1. VFeAs2 [Pmc21], spins parallel: WC D(E) averaged from about 0.4 eV below to about 0.4 eV above E_F 0.854 states/eV per atom, spin polarization ratio near the Fermi energy -13.78 %, largest local magnetic moment (spin contribution) 1.131 μ_B
2. orthorhombic YPb2 [Cmcm, #63]: HSE06 calculated E_g 0.00 eV
3. trigonal SnGe2C [P3m1, #156]: HSE06 calculated E_g 0.00 eV
4. monoclinic SbAs3S4Te2 [Cm, #8]: r2SCAN formation energy from the elements -0.03 eV/atom
5. trigonal VWMoSe6 [P3m1, #156]: rVV10 average volume per atom 21.2 Å³/atom
6. C15 uranium dialuminide, +2.4% axial strain in the [001] direction: r2SCAN+SOC D(E) averaged from about 0.2 eV below to about 0.2 eV above E_F 1.317 states/eV per atom, largest local magnetic moment (spin contribution) 2.338 μ_B, maximum absolute local orbital moment 1.810 μ_B
7. hexagonal Ru7Pt [P-6m2, #187]: r2SCAN+rVV10 D(E) averaged from about 0.2 eV below to about 0.2 eV above E_F 0.833 states/eV per atom
8. trigonal FeCo9Pt2 [P3m1, #156]: AM05 total magnetic moment per atom 1.50 μB/atom
9. orthorhombic CoPd [Pmma, #51], ε_biax = +3% in the (001) plane: PBEsol+DMFT (remark: doubtful: the run may have ended in a false, metastable or unconverged electronic or spin state) largest long-lived d-shell local moment in the paramagnetic state 1.738 μ_B, quasiparticle mass enhancement 4.763
10. tetragonal Zr5MnRh4 [P4/mmm, #123]: PET-OMat-S (machine-learned potential) average volume per atom 17.5 Å³/atom
11. cubic TiRh7 [Fm-3m, #225], ε_biax = +2% in the (110) plane: GFN1-xTB (tight binding) E(ε) − E(0) 13.32 meV atom⁻¹, mean in-plane stress (negative in compression) 6.656 GPa
12. KAgH3 [I4/mmm]: r2SCAN elastic tensor component C13 12.95 GPa, elastic tensor component C33 39.43 GPa, elastic tensor component C44 20.70 GPa, Poisson's ratio (Voigt–Reuss–Hill average) 0.215, polycrystalline longitudinal sound velocity 3.315 km s⁻¹, aggregate shear-wave velocity V_S 1.997 km s⁻¹
13. trigonal AlAsSiS [P3m1, #156], ε_biax = +1% in the (0001) plane: rev-vdW-DF2 directionally averaged hole effective mass (harmonic mean) 0.404 m_0, median optical excitation energy 4.412 eV, E(ε) − E(0) 1.896 meV atom⁻¹, mean in-plane stress (negative in compression) 1.349 GPa
14. rhombohedral MgBe2Zn2S5 [R3m, #160]: PBEsol (remark: doubtful) electron effective mass 0.43 m_0
15. tetragonal TiMnIrRu [P42/mmc, #131]: r2SCAN aggregate shear-wave velocity V_S 3.131 km s⁻¹, θ_D from elastic constants 429.7 K
16. cubic CoPt7 [Fm-3m, #225], ε_biax = -2% in the (001) plane: r2SCAN D(E) averaged from about 0.2 eV below to about 0.2 eV above E_F 0.968 states/eV per atom, spin polarization ratio near the Fermi energy -15.52 %, largest local magnetic moment (spin contribution) 2.352 μ_B, atomic orbital magnetic moment (most magnetic element) 0.037 μ_B, E(ε) − E(0) 12.77 meV atom⁻¹, mean in-plane stress (negative in compression) -7.194 GPa
17. orthorhombic CaLa2CoBi [Imma, #74]: vdW-DF-C09 calculated E_g 0.00 eV
18. hexagonal Mg4Nb2O9 [P63/m, #176]: r2SCAN average volume per atom 11.0 Å³/atom [experimental value: Mg4Nb2O9 (P-3c1): volume = 10.79 Å³/atom (diffraction)]
19. tetragonal Ti2Ag [I4/mmm, #139], -0.75% axial strain in the [100] direction: EAM (force field) average volume per atom 17.9 Å³/atom
20. ZnIn2GeO6 [R3], -0.8% uniaxial strain along [0001]: r2SCAN average volume per atom 11.2 Å³/atom
21. cubic Ta7Fe [Im-3m, #229]: PET-OMat-S (machine-learned potential) shear modulus (VRH average) 38.00 GPa, VRH Young's modulus 106.7 GPa, elastic tensor component C11 251.6 GPa, elastic tensor component C12 152.9 GPa, elastic tensor component C44 31.89 GPa, Poisson's ratio (Voigt–Reuss–Hill average) 0.404
22. tetragonal TaPt7 [I4/mmm, #139]: PBEsol formation energy from the elements -0.41 eV/atom
23. tetragonal IrMn [P4/mmm, #123], ε_biax = +1.5% in the (001) plane: LDA D(E) averaged from about 0.4 eV below to about 0.4 eV above E_F 0.985 states/eV per atom, largest local magnetic moment (spin contribution) 1.722 μ_B, magneto-crystalline anisotropy energy per atom (positive values indicate an easy axis) 0.324 meV atom⁻¹, E_MCA/V (easy axis positive) 4.165 MJ/m³, atomic orbital magnetic moment (most magnetic element) 0.045 μ_B, E(ε) − E(0) 8.800 meV atom⁻¹
24. triclinic Sn3Ge3Cl16 [P1, #1]: LDA electron effective mass 1.52 m_0
25. hexagonal YRu2Hg3 [P6/mmm, #191], same cell size and shape as YRu2Zn3: PBEsol+DMFT largest long-lived d-shell local moment in the paramagnetic state 0.249 μ_B, largest instantaneous d-electron local moment 1.433 μ_B, quasiparticle mass enhancement 1.233
26. MgTe [Fm-3m]: HSE06+BSE median optical excitation energy 4.270 eV
27. rocksaline MgMoN2, ε_biax = +3% in the (0001) plane: PBE0@PBE calculated direct gap E_g,dir 2.824 eV
28. monoclinic MoWPt4 [C2/m, #12], ε_biax = -0.8% in the (100) plane: r2SCAN calculated E_g 0.00 eV
29. orthorhombic Ni2Se [Cmcm, #63], +1% axial strain in the [001] direction: rVV10 average volume per atom 16.1 Å³/atom
30. tetragonal KLiZnTe2 [I-4m2, #119]: PET-OMAD-S (machine-learned potential) formation energy from the elements -0.83 eV/atom
31. BiSbO2Se [Cmmm], -0.75% biaxial strain in the (001) plane: r2SCAN average volume per atom 17.7 Å³/atom
32. trigonal SrCaAg2AsP [P-3m1, #164], ε_biax = +3% in the (0001) plane: N12 E(ε) − E(0) 19.34 meV atom⁻¹, mean in-plane stress (negative in compression) 4.489 GPa